- Ni<sub>2</sub>HfGa (Fm-3m, cubic): r2SCANh net magnetic moment μ 0.12 Bohr magnetons per atom
- YGa (Cmcm, orthorhombic): HSEsol net magnetic moment μ 0.08 Bohr magnetons per atom
- NiSO<sub>4</sub> (Cmcm, orthorhombic): HSEsol (remark: in its own antiferromagnetic order) net magnetic moment μ 0.00 Bohr magnetons per atom
- monoclinic Bi<sub>3</sub>FeMo<sub>2</sub>O<sub>12</sub>: r2SCAN meta-GGA (remark: in its own antiferromagnetic order) net magnetic moment μ 0.00 Bohr magnetons per atom
- δ-MoN (P6<sub>3</sub>mc, hexagonal): r2SCANh net magnetic moment μ 0.00 Bohr magnetons per atom
- columbite CoNb<sub>2</sub>O<sub>6</sub>: r2SCAN+D3 net magnetic moment μ 0.33 Bohr magnetons per atom
- Ni<sub>2</sub>SiO<sub>4</sub> (Fd-3m, cubic): r2SCAN0 (remark: in its own antiferromagnetic order) net magnetic moment μ 0.00 Bohr magnetons per atom
- W18O49 (P2/m): revPBE+D3 net magnetic moment μ 0.00 Bohr magnetons per atom
- HgCr2Se4 (Fd-3m): PBE0 net magnetic moment μ 0.86 Bohr magnetons per atom; vs observed: net moment = 0.857 μB/atom (give or take 0.1, at 2 K, by magnetometry, on a single crystal)
- MnPS<sub>3</sub> (C2/m, monoclinic): AM05 (remark: it relaxed far from the starting structure; in its own antiferromagnetic order) net magnetic moment μ 0.00 Bohr magnetons per atom
- YbB<sub>6</sub> (Pm-3m, cubic): BLYP net magnetic moment μ 0.00 Bohr magnetons per atom
- D022 VPt<sub>3</sub>: HSEsol net magnetic moment μ 0.28 Bohr magnetons per atom; vs observed: saturation moment per atom = 0.025 μB (4.2 K, high-field magnetization to 150 kOe)